## LaY₃PSbBi₂ [Pm]
r2SCAN results
volume: 30 Å³/atom

## 4H-silicon carbide, -1% (101̄0) biaxial strain
GFN1-xTB (tight binding) results
volume: 11 Å³/atom
measured: unstrained SiC (R3m): volume 10.33 Å³/atom (diffraction)

## AgGa₂SbTe₂ [I4̄m2]
r2SCAN results
volume: 30 Å³/atom

## Co₄GaSn₃ [Pmmm]
PBEsol results
volume: 14 Å³/atom

## InGaP2 [Cmmm]
PBEsol+D3 results
volume: 24 Å³/atom

## Sc₂ZnGeO₆ [R3]
HSE06 results
volume: 11 Å³/atom

## ScHfMo₄ [F4̄3m]
PET-MAD-S 1.6 (machine-learned potential) results
volume: 18 Å³/atom

## AgIn5 [P-62m]
PBEsol results
volume: 24 Å³/atom

## HInS₂ [R3m]
PBEsol results
volume: 20 Å³/atom

## MgMnNi4Au2N2 [I4/mmm], -1% biaxial strain in the (100) plane
r2SCAN results
remark: not the ground state
volume: 12 Å³/atom

## LaYAuZn [F-43m]
PBEsol+SOC results
volume: 24 Å³/atom

## Ir₃PtGe₄ [P4/mmm]
r2SCAN results
volume: 15 Å³/atom

## NbW₃MoC₅ [P3m1]
r2SCAN results
volume: 11 Å³/atom

## Ga5As4Sb [R3m], at 6 GPa
PET-OMAD-S (machine-learned potential) results
volume: 22 Å³/atom

## ordered Ba₀.₅Ca₀.₅CuSi [P3̄m1]
PBEsol+D3 results
volume: 21 Å³/atom

## Al3NPAs [P3m1], at 8 GPa
WC results
volume: 16 Å³/atom

## Mn₂CoIn [F4̄3m], -0.5% (111) biaxial strain
r2SCAN results
remark: not the ground state
volume: 15 Å³/atom

## ZnCu₅ [P4/mmm]
r2SCAN results
volume: 12 Å³/atom

## Ga₄NP₂As [Cm]
r2SCAN results
volume: 18 Å³/atom

## Ir₆Zn₃ZrAl₂ [Immm]
r2SCAN results
volume: 14 Å³/atom

## ordered InSe₀.₇₅S₀.₂₅ [R3m], +1% (0001) biaxial strain
rVV10 results
volume: 30 Å³/atom

## BaAg₂Si₂ [I4/mmm], +2% (110) biaxial strain
HISS results
volume: 22 Å³/atom

## silica (SiO₂) [P6₃22], uniaxially strained by +1.6% along [0001]
PET-OMAD-S (machine-learned potential) results
volume: 16 Å³/atom
measured: unstrained SiO2 (P3221): volume 12.55 Å³/atom (diffraction)

## cadmium diarsenide (CdAs₂) [P4₃2₁2]
r²SCAN-L results
volume: 28 Å³/atom